Crystal & Space group & Case & experiment & Theory & Remark & Volume [Å³/atom] \\
\hline
B$_2$PAs & P$\bar{4}$m2, No. 115 & pressure: 8 GPa & - & hybrid DFT (HSE06) & - & 12.0 \\
ScGaSrS$_4$ & P4/nbm, No. 125 & - & - & DFT (PBEsol) & - & 23.8 \\
TiNbTa4 & F-43m & - & - & DFT (PBEsol) & - & 18.4 \\
GaZrSc$_2$C & P4/mmm, No. 123 & - & - & DFT (PBEsol) & - & 17.4 \\
Sn$_2$Pb$_2$Se$_2$TeS & Pmm2, No. 25 & - & - & vdW-DF2 & - & 33.7 \\
Hf$_2$Mg$_2$AsP$_3$ & Pm, No. 6 & pressure: 3 GPa & - & hybrid DFT (HSE06) & - & 18.6 \\
NiLaAs & P6$_3$/mmc, No. 194 & - & - & DFT (r2SCAN) & - & 20.5 \\
cubic perovskite SrSiO$_3$ & - & uniaxial [110] strain of -1.5% & unstrained SrSiO3 (C2/c): volume 14.87 Å³/atom (293 K, diffraction) & DFT (r2SCAN) & - & 9.7 \\
VRh3 & Pm-3m & -2.4% uniaxial strain along [001] & unstrained VRh3 (Pm-3m): volume 13.55 Å³/atom (diffraction) & DFT (PBEsol) & - & 13.1 \\
Al$_4$As$_3$Sb & P3m1, No. 156 & - & - & DFT (r2SCAN) & - & 24.4 \\
Ni$_8$MoCr & P4/m, No. 83 & - & - & MACE-MPA-0 (machine-learned potential) & - & 11.4 \\
PtFe & Amm2, No. 38 & - & PtFe (P4/mmm): volume 13.80 Å³/atom (diffraction) & DFT (PBEsol) & - & 13.5 \\
Co$_2$NbTaSiGe & I$\bar{4}$, No. 82 & - & - & DFT (r2SCAN) & - & 14.9 \\
HgNa$_2$SiTe$_4$ & I$\bar{4}$2m, No. 121 & - & - & HISS & - & 35.1 \\
SrNiSi & P4/nmm & - & - & rev-vdW-DF2 & - & 22.9 \\
2H-GeC & - & - & - & DFT (r2SCAN) & - & 11.9 \\
Nb$_3$V$_4$ & I4/mmm, No. 139 & - & - & r²SCAN+SOC & - & 15.4 \\
SnGaZn$_4$Sr$_2$Ge$_2$ & Amm2, No. 38 & - & - & OFR2 & - & 20.7 \\
Th3S3H3IBr2 & Cm & - & - & SevenNet-0+D3(BJ) (machine-learned potential) & doubtful: it relaxed to a cell whose proportions differ from the given one's by over 8% & 22.0 \\
Cu$_2$BaP$_4$ & I4/mmm, No. 139 & - & - & DFT (PBEsol) & - & 18.5 \\
InCuSi$_2$O$_6$ & R32, No. 155 & - & - & DFT (PBEsol) & - & 8.8 \\
Sr$_3$CaS$_4$ & P4/mmm, No. 123 & +1.5% (100) biaxial strain & - & DFT (r2SCAN) & - & 27.1 \\
SnTe & P3m1, No. 156 & - & SnTe (Fm-3m): volume 31.55 Å³/atom (diffraction) & DFT (LDA) & - & 30.9 \\
Ti3NbN & Pm-3m & - & - & DFT (PBEsol) & - & 14.1 \\